Computed values

## Nb4Al3 (#191)
r2SCAN+SOC results
density of states within about 0.2 eV of the Fermi level: 0.848 states/eV per atom

## PtNiSi2 (#31)
optB86b-vdW results
calculated band gap: 0.00 eV

## V2NbFe (#123)
GGA-PBEsol results
density of states within about 0.2 eV of the Fermi level: 0.893 states/eV per atom
mean Fermi velocity: 3.495 10⁵ m/s
spin polarisation near the Fermi level: 19.83 %
largest spin moment on one atom: 0.948 μB

## RbY2InS4 (#187), +1% biaxial strain parallel to (11-20)
r²SCAN results
calculated band gap: 2.03 eV

## ordered Ga0.125Al0.875P (#156)
GGA-PBEsol results
volume: 20.4 Å³/atom

## ScTaO4 (#14)
GW (G0W0 from HSE06) results
calculated smallest direct gap: 4.584 eV

## Bi2ScInO (#123)
GGA-PBEsol results
energy of formation: -0.76 eV/atom

## CsK4CuO2Se (#123), -0.75% strain applied along the [001] axis
GGA-PBEsol results
volume: 28.3 Å³/atom

## ordered Hf0.5Ti0.5MoN (#6)
SevenNet-l3i5 (machine-learned potential) results
energy of formation: -0.82 eV/atom

## SrHgIn2Ge (#107)
BEEF-vdW results
lowest optical phonon at the zone centre (negative if imaginary): -29.48 cm⁻¹

## BaPdCuGa (R3m), -1.5% biaxial strain in the (0001) plane
r²SCAN results
density of states within about 0.2 eV of the Fermi level: 0.593 states/eV per atom
mean Fermi velocity: 5.436 10⁵ m/s
mean in-plane stress, positive in tension: -2.275 GPa

## InAl4N2As3 (#119)
HSE results
energy of formation: -0.49 eV/atom

## zinc blende ZnSe (#216)
r²SCAN results
volume: 22.7 Å³/atom
measured: volume 22.55 Å³/atom (diffraction)

## Zn4Si (I-42m), on the lattice of Au4Si
PET-OMat-S (machine-learned potential) results
lowest optical phonon at the zone centre (negative if imaginary): -27.90 cm⁻¹

## LaNi3ZnAl (#10)
MACE-MPA-0 (machine-learned potential) results
lowest optical phonon at the zone centre (negative if imaginary): 77.38 cm⁻¹

## L12 Fe3Ge, +1.6% biaxial strain parallel to (001)
mBEEF results
density of states within about 0.2 eV of the Fermi level: 0.470 states/eV per atom
mean Fermi velocity: 4.628 10⁵ m/s
spin polarisation near the Fermi level: 6.88 %
largest spin moment on one atom: 2.618 μB
energy relative to the unstrained cell: 1.685 meV/atom
mean in-plane stress, positive in tension: 1.740 GPa
measured: unstrained Fe3Ge (Pm-3m): ordered moment 2.2 μB (for Fe, magnetization and Mossbauer spectroscopy)